[M08-SO] Ga₂Al₃BN₆ (No. 146), substitutional Fe impurity at the Ga site (Fe_Ga) (site 2 of 2), 1 of 8 replaced: calculated max. energy gap near EF = 6.852 eV, calculated highest occupied to lowest unoccupied eigenvalue gap = 6.852 eV, total magnetic moment per cell = 5 μB, maximum local spin moment = 4.159 μB
[MACE-MPA-0 (machine-learned potential)] Hf₅TiZr₂O₂ (No. 139): G_Hill = 51.09 GPa, polycrystalline Young's modulus (Hill) = 134.7 GPa, highest zone-center phonon frequency of the computed cell = 400.8 cm⁻¹, enthalpy of mixing ΔH_mix from the Pm3̄m end members Hf₃ZrO and Ti₃ZrO = 10.17 meV per atom, ν (Hill average) = 0.318, polycrystalline P-wave velocity = 4.198 km/s
[LDA] ordered Hg₀.₅Zn₀.₅S, (110) thin film, thickness: approx. 8 Å, indexing: ordered cell: CBM depth below vacuum = 4.50 eV
[PBEsol] Cu₃Al₄(112̄0) surface (No. 166), thickness t = 5.6 Å: work function Φ = 4.31 eV
[PET-OMat-S (machine-learned potential)] Sc₂CuGa₂(010) surface (No. 12), thickness t = 6.2 Å: surface energy γ = 1.40 J m-2
[r²SCAN+rVV10] SbFeO₂F₂ (No. 15), substitutional Hf impurity at the Sb site (Hf_Sb), 1 of 6 replaced (remark: doubtful: it includes the strain energy of another functional's geometry): ΔE_sub = -4.73 eV
[r²SCAN] YSiO(112̄0) surface (No. 166), thickness t = 5.6 Å: mean nearest-neighbor separation = 2.202 angstrom, z_max − z_min of the slab's atomic positions = 3.847 angstrom, smallest interatomic separation = 2.140 angstrom
[HSE06] CsZn₄As₃ (No. 123), substitutional Ra impurity at the Cs site (Ra_Cs), 1 of 4 replaced (remark: doubtful: it includes the strain energy of another functional's geometry): ΔE_sub = -0.36 eV
[r²SCAN+SOC] MgTiCu4In2 (P4/mmm), Pt substituting for Cu, 1 in 16: mean density of states in a window of roughly ±0.4 eV centred on EF = 0.338 states/eV per atom
[MACE-MPA-0 (machine-learned potential)] AlB2-type tantalum diboride (No. 191): bulk modulus K = 240 GPa; vs experiment: bulk modulus 336.3 GPa (AlB2-type hexagonal, powder, equation of state from high-pressure X-ray diffraction)
[AM05] Cs₂NaLiGe₂F₁₂ (No. 5): effective mass of electrons = 0.66 mₑ
[SOGGA] Sc₃TiFe₈ (No. 160), neutral Sc-site vacancy (V_Sc) (next to 12 Fe, 1 Sc and 3 Ti), 36-atom supercell, referenced to the pure elements (remark: doubtful: it includes the strain energy of another functional's geometry): defect formation energy = 4.65 eV
[PBEsol] IrCo₂Ni(112̄0) surface (No. 187), thickness t = 7.8 Å: surface energy γ = 2.87 J m-2
[HSE06] MgHfCu4 (F-43m), Pd substituting for Cu, 1 in 16: mean density of states in a window of roughly ±0.4 eV centred on EF = 0.363 states/eV per atom
[WC] SrLaY2Co (P4/mmm), neutral Y-on-Sr antisite, 30-atom cell: mean density of states in a window of roughly ±0.4 eV centred on EF = 1.269 states/eV per atom
[r²SCAN] FeAl₅ (No. 140), neutral Al-site vacancy (V_Al) (2-fold site), 24-atom supercell: mean density of states in a window of roughly ±0.4 eV centred on EF = 0.446 states/eV per atom, spin polarization near the Fermi level = -20.13 %, total magnetic moment per cell = 5.072 μB, maximum local spin moment = 1.640 μB